* Sn3SiC4 (space group P-43m, No. 215): DFT-PBE Γ-point frequency of the computational cell's topmost phonon branch 671.9 1/cm, VRH Poisson's ratio 0.217, empirical Vickers hardness estimate 15.04 GPa, longitudinal sound speed in the polycrystalline material 6.724 km s⁻¹, polycrystalline shear wave velocity 4.042 km s⁻¹, elastic-constant Debye temperature TD 543.1 K
* Al6C3N2 (space group R-3m, No. 166), substitutional silicon impurity at the nitrogen site, 1 in 6: DFT-PBE (remark: doubtful: the moment doesn't fit the electron count, so bands are partly filled on this k-mesh) total spin magnetic moment of the cell 0.753 μ_B, max. atomic spin moment ms 0.085 μ_B
* Ca3PbF8 (calcium lead fluoride) (space group P4/mmm, No. 123), neutral fluorine self-interstitial, 24-atom cell: DFT-PBE greatest distance moved by any host atom 1.403 Å
* α-quartz SiO2 (space group P3121): rigid-ion Morse (force field) volume per atom 12.7 Å3/atom; vs measured: volume 12.56 Å³/atom (diffraction)
* Zn2InGa3Te8 (space group C2): PET-MAD-S 1.6 (machine-learned potential) formation energy from the elements -0.50 eV atom⁻¹
* Zr-Pt-Ga compound Zr6PtGa2 (space group P-62m, No. 189): DFT-PBE a-axis lattice constant 7.927 Å, cell parameter along the c axis 3.430 Å
* Ba2ZrSnO6 (barium zirconium tin oxide) (space group Fm-3m, No. 225), substitutional nitrogen impurity at the oxygen site, 1 in 24: DFT-PBE a-axis lattice constant 8.412 Å, average of the 2 shortest interatomic distances from the doping site 2.125 Å, lattice volume change on a per-atom basis 0.561 %
* Rh2BaAsP (space group I4mm, No. 107): PET-MAD-S 1.6 (machine-learned potential) formation energy from the elements -1.04 eV atom⁻¹
* Mn-Fe-Co compound MnFeCo2 (space group P4mm, No. 99): DFT-PBEsol (remark: doubtful) density of electronic states g(E) within roughly 0.2 eV on either side of the Fermi level 1.499 states/eV per atom, Fermi velocity averaged over the Fermi surface 2.599 10⁵ m/s, spin polarization around the Fermi energy -16.48 %, shear modulus (VRH average) 130.0 GPa, E_VRH 311.1 GPa, elastic stiffness coefficient c11 405.9 GPa
* L10 PtNi(110) surface (space group P4/mmm, No. 123), 17.1 Å film: DFT-PBEsol density of electronic states g(E) within roughly 0.2 eV on either side of the Fermi level 1.539 states/eV per atom, spin polarization around the Fermi energy -49.55 %, max. atomic spin moment ms 0.842 μ_B
* Ti3O (titanium oxide) (space group P-31c, No. 163), neutral oxygen monovacancy (site 2 of 2), 48-atom cell, Ti-rich: DFT-PBE defect formation energy -0.10 eV
* HfZrTi2O8 (space group P422): PBEsol+U me* 3.31 m0